DFT results

Measurements on unstrained FePt (P4/mmm) find a volume of 13.80 Å³/atom (diffraction).
Q: What does MEAM (force field) give for L10 FePt (space group P4/mmm) (uniaxial [100] strain of +1%)?
A: The volume is 13 Å^3/atom.

Q: What does HSE06 give for LaAuPd2 (space group R3m) (lattice fixed to that of LaAuCu2) (remark: without LO-TO splitting)?
A: The highest phonon wavenumber at q = 0 (without LO–TO splitting) is 222 1/cm.

In experiments on unstrained MoS2 (R3m), the volume is 17.73 Å³/atom (diffraction).
Q: What does rev-vdW-DF2 give for rhombohedral MoS2 (uniaxial [0001] strain of +3%)?
A: The volume is 18 Å^3/atom.

When unstrained CaWO4 (I41/a) is measured, the highest zone-centre phonon is 910 cm⁻¹ (spontaneous Raman).
Task: estimate the PBEsol result for tetragonal CaWO4 (uniaxial [001] strain of -1.5%) (remark: without LO-TO splitting).
Answer: highest phonon wavenumber at q = 0 (without LO–TO splitting) 906 1/cm